Calculated properties

rhombohedral CdMn2O6U in R3, temperature: 300 / HSE06 hybrid DFT (remark: without scattering by spins) / κL along the highest-κL direction (BTE, HSE06, 300 K) 2.16 W m-1 K-1 / average lattice thermal conductivity without isotope scattering at room temperature from the Boltzmann transport equation using HSE06 2.14 W m-1 K-1 / κ_lat (a axis, 300 K, HSE06 BTE) 2.16 W m-1 K-1 / HSE06-BTE κl ∥ b at room temperature 2.16 W m-1 K-1 / phonon thermal conductivity along c at room temperature from Boltzmann transport calculations with the HSE06 hybrid functional 2.09 W m-1 K-1
L21 AlFe2V, temperature: 300, grain: 50 / HSE06 hybrid DFT / κL along the highest-κL direction (BTE, HSE06, 300 K) 104.89 W m-1 K-1 / average lattice thermal conductivity without isotope scattering at room temperature from the Boltzmann transport equation using HSE06 117.79 W m-1 K-1 / relative contribution of four-phonon processes to the scattering of heat-carrying modes at room temperature, from the Boltzmann transport equation with HSE06 7.0 % / mean free path above which phonons carry half of the heat at room temperature (Boltzmann transport, HSE06) 77.3 nm / κ_lat (a axis, 300 K, HSE06 BTE) 104.89 W m-1 K-1 / HSE06-BTE κl ∥ b at room temperature 104.89 W m-1 K-1; vs experiment: thermal conductivity 22.8 W/(m K) (polycrystal, 300 K, less the electrons' part, measured total less the Wiedemann-Franz part)